Crystal & Space group & System & Theory & Remark & Volume per atom [Å³/atom] & expt. \\
\hline
Pt₃Ge & I4/mcm, tetragonal & under an applied pressure of 3 GPa & DFT-PBEsol & - & 14.8 & - \\
Ge₅Si₃C₆ & Cm, monoclinic & - & PET-OMat-S (machine-learned potential) & - & 13.0 & - \\
C20H10N2 & P-1 & at 4.5 GPa & PET-OMAD-S+D3(BJ) (machine-learned potential) & - & 8.0 & C20H10N2 (P-1) at ambient pressure: volume = 10.24 Å³/atom (100 K, diffraction) \\
LaAu₂Li₂ & I4/mmm, tetragonal & - & DFT-PBEsol & - & 20.5 & - \\
CO₂ & P4₂/mnm, tetragonal & - & HSE06+D3 & doubtful: two programs disagree under rVV10 & 15.2 & CO2 (Pa-3): volume = 14.82 Å³/atom (150 K, diffraction) \\
TiSnO₄ & I-4m2, tetragonal & - & MS0 & - & 12.7 & - \\
Na₄In₄As₃P & P1, triclinic & - & DFT-PBEsol & - & 26.1 & - \\
Mg₂HgCdSe₄ & P3m1, trigonal & - & DFT-HSE06 & - & 27.8 & - \\